RhSn4 (P4/nbm); PET-OMat-S (machine-learned potential); elastic constant C44: 29.15 GPa; Poisson's ratio (Hill average): 0.295; longitudinal speed of sound in a polycrystal: 3.328 km/s; transverse speed of sound in a polycrystal: 1.794 km/s; elastic Debye temperature: 206.4 K [observed: RhSn4 (P3121): Debye temperature 270 K (single crystal, calorimetric, low-temperature specific heat)]
AuCsO (No. 139); hybrid DFT (HSE06); elastic constant C44: 5.92 GPa; Poisson's ratio (Hill average): 0.329; longitudinal speed of sound in a polycrystal: 2.296 km/s; transverse speed of sound in a polycrystal: 1.160 km/s; elastic Debye temperature: 128.1 K
Cu3FeZr4 (No. 123); DFT (r2SCAN) (remark: doubtful); elastic constant C44: 36.59 GPa; Poisson's ratio (Hill average): 0.361; longitudinal speed of sound in a polycrystal: 4.842 km/s; transverse speed of sound in a polycrystal: 2.257 km/s; elastic Debye temperature: 293.4 K
AlRu3Nb2 (No. 123); PET-OMat-S (machine-learned potential); elastic constant C44: 85.50 GPa; Poisson's ratio (Hill average): 0.338; longitudinal speed of sound in a polycrystal: 5.899 km/s; transverse speed of sound in a polycrystal: 2.916 km/s; elastic Debye temperature: 392.9 K
Mg2ZnCdS3Se (P4/mmm); PET-OMat-S (machine-learned potential); elastic constant C44: 38.89 GPa; highest zone-centre vibration of the computed cell: 263.2 cm⁻¹; Poisson's ratio (Hill average): 0.272; longitudinal speed of sound in a polycrystal: 5.395 km/s; transverse speed of sound in a polycrystal: 3.021 km/s; elastic Debye temperature: 373.3 K
RbCdSbCl6 (P312); DFT (r2SCAN); elastic constant C44: 7.09 GPa; Poisson's ratio (Hill average): 0.347; longitudinal speed of sound in a polycrystal: 2.701 km/s; transverse speed of sound in a polycrystal: 1.309 km/s; elastic Debye temperature: 136.8 K
Al2AgCo (No. 225); DFT (PBEsol); elastic constant C44: 81.57 GPa; Poisson's ratio (Hill average): 0.357; longitudinal speed of sound in a polycrystal: 5.574 km/s; transverse speed of sound in a polycrystal: 2.630 km/s; elastic Debye temperature: 370.0 K
Sc4AsSe4 (I4/m); MACE-MPA-0 (machine-learned potential); elastic constant C44: 33.44 GPa; Poisson's ratio (Hill average): 0.185; longitudinal speed of sound in a polycrystal: 4.850 km/s; transverse speed of sound in a polycrystal: 3.016 km/s; elastic Debye temperature: 350.7 K
Hf2ZrSe6 (No. 162); SevenNet-0+D3(BJ) (machine-learned potential); elastic constant C44: 11.07 GPa; Poisson's ratio (Hill average): 0.270
Al5GaP4As2 (No. 156); GFN1-xTB (tight binding); elastic constant C44: 30.02 GPa; Poisson's ratio (Hill average): 0.282; Vickers hardness (empirical estimate): 5.212 GPa
GaCuPt2Sr (No. 119); SevenNet-0 (machine-learned potential); elastic constant C44: 7.08 GPa; Poisson's ratio (Hill average): 0.443; longitudinal speed of sound in a polycrystal: 3.265 km/s; transverse speed of sound in a polycrystal: 1.045 km/s; elastic Debye temperature: 131.0 K
Al3MoSc4 (No. 139); PET-MAD-S 1.6 (machine-learned potential); elastic constant C44: 79.82 GPa; Poisson's ratio (Hill average): 0.246
Ag6Au8Pt (No. 148); PET-OMAD-S (machine-learned potential); elastic constant C44: 19.83 GPa; Poisson's ratio (Hill average): 0.455; longitudinal speed of sound in a polycrystal: 3.201 km/s; transverse speed of sound in a polycrystal: 0.917 km/s; elastic Debye temperature: 121.1 K
IrTaCa (No. 129); PET-MAD-S 1.6 (machine-learned potential); elastic constant C44: 23.20 GPa; Poisson's ratio (Hill average): 0.318; longitudinal speed of sound in a polycrystal: 3.638 km/s; transverse speed of sound in a polycrystal: 1.878 km/s; elastic Debye temperature: 218.2 K
RhPd2In6 (P-3m1); PET-MAD-S 1.6 (machine-learned potential); elastic constant C44: 19.32 GPa; Poisson's ratio (Hill average): 0.399; longitudinal speed of sound in a polycrystal: 3.649 km/s; transverse speed of sound in a polycrystal: 1.499 km/s; elastic Debye temperature: 181.2 K
NaBC (No. 187); GAM; elastic constant C44: 46.35 GPa; Poisson's ratio (Hill average): 0.178; longitudinal speed of sound in a polycrystal: 10.34 km/s; transverse speed of sound in a polycrystal: 6.474 km/s; elastic Debye temperature: 998.9 K